WC predicts that the (010) facet of monoclinic NbSb2 [C2/m] (7.2 Å thick film) has a work function φ of 4.30 eV.
HSEsol gives the (110) facet of B2 IrGa (10.8 Å thick film) a work function φ of 4.97 eV.
DFT (PBE) predicts that the (001) facet of orthorhombic WMo [Imma] (13.5 Å thick film) has a work function φ of 4.67 eV.
DFT-LDA gives the (11-20) surface of TiMoN2 [P-6m2] (4.3 Å film) a work function φ of 3.85 eV.
DFT (PBEsol) predicts that the (311) surface of fluorite-type CoSi2 [Fm-3m] (6.4 Å film) has a work function φ of 4.81 eV. In experiments on CoSi2 (Fm-3m), the work function is 4.77 eV (photoemission in ultrahigh vacuum).
AM05 predicts that the (010) facet of monoclinic InSn [C2/m] (11.3 Å thick film) has a work function φ of 3.89 eV.
TPSS gives the (10-11) facet of t-Te (11.6 Å thick film) a work function φ of 5.22 eV. Measurements on Te (A8, P3121) find a work function of 4.76 eV (photoelectric).
DFT (PBE) predicts that the (100) facet of tetragonal WGeSi [I4mm] (4.9 Å thick film) has a work function φ of 4.83 eV.
r2SCAN meta-GGA predicts that the (10-10) surface of PdAuSn2 [P-3m1] (3.7 Å film) has a work function φ of 4.41 eV.
DFT (PBEsol) predicts that the (100) facet of monoclinic HfTa4C5 [C2/m] (13.7 Å thick film) has a work function φ of 4.46 eV.
DFT (PBE) gives the (11-20) facet of rhombohedral HfTaC2 [R-3m] (8.0 Å thick film) a work function φ of 3.69 eV.
DFT (PBEsol) gives the (110) facet of tetragonal HfTiNbN3 [I4mm] (8.7 Å thick film) a work function φ of 2.73 eV.
DFT (PBE) predicts that an ultrathin sheet of NbSn2Se6 has a work function φ of 5.31 eV.
r2SCAN meta-GGA predicts that a thin film exposing the (110) face of NaBi (approx. thickness: 14 Å, orientation: {100} (parent cubic basis), substitution: Cd for outermost Na) has a work function φ of 4.25 eV.
r2SCAN meta-GGA predicts that the (110) facet of orthorhombic MoPAs [Cmc2_1] (12.4 Å thick film) has a work function φ of 5.03 eV.
rVV10 predicts that an ultrathin sheet of orthorhombic ScNbSe2Te2 [Pmn2_1] (2 monolayers) (remark: doubtful) has a work function φ of 5.14 eV.
DFT (PBEsol) gives the (11-20) facet of hexagonal YSi2 (6.1 Å thick film) a work function φ of 4.07 eV. Experiment gives YSi2 (phase not stated) a work function of 3.48 eV (thermionic emission).
DFT (PBE) predicts that the (010) facet of orthorhombic Mo2C (12.1 Å thick film) has a work function φ of 4.11 eV. Experiment gives Mo2C (phase not stated) a work function of 4.74 eV.
DFT (PBE) predicts that the (0001) facet of trigonal Ir2Ni [P-3m1] (12.8 Å thick film) has a work function φ of 5.54 eV.
DFT (PBE) predicts that the (11-20) facet of rhombohedral PtCoSi4 [R-3m] (3.9 Å thick film) has a work function φ of 4.81 eV.
DFT-LDA gives an ultrathin sheet of trigonal HfSTe [P3m1] (1-layer slab) a work function φ of 5.06 eV.
r2SCAN+SOC predicts that the (010) facet of orthorhombic AuCuSb [Pmm2] (14.7 Å thick film) has a work function φ of 4.86 eV.
PBE+D3(BJ) predicts that an ultrathin sheet of monoclinic TiMoS4 [Pm] (1-layer slab) has a work function φ of 6.12 eV.
r2SCAN meta-GGA gives the (100) facet of MnP-type FeP (5.1 Å thick film) (remark: not the ground state; doubtful) a work function φ of 4.98 eV.